Simulation summary

compound  case  method  result  experiment
cristobalite-like BPO4  under uniaxial strain of -1% in the [110] direction  DFT-PBE  lattice parameter along the a axis 4.415 Å; c lattice constant 6.732 Å; mass density 2.678 g/cm³; ⟨d_NN⟩ 1.484 Å; shortest bond length from O to its first coordination sphere 1.473 Å; longest center-to-vertex distance in the O coordination polyhedron 1.543 Å  BPO4 (tetragonal, I-4): density = 2.804 g/cm³ (X-ray density, grown by chemical transport); unstrained BPO4 (I-4): a = 4.345, c = 6.641 Å (powder, 295 K, X-ray diffraction)
monoclinic HfO2  (100)-plane biaxial strain: -0.5%  DFT-PBEsol  conduction-band effective mass 1.32 m_0  -